Computed values

Task: estimate the r2SCAN meta-GGA result for Ca3UO6 (space group R-3).
Answer: V/N 15.2 Å³/atom
In experiments on Ca3UO6 (P21), the volume is 14.16 Å³/atom (diffraction).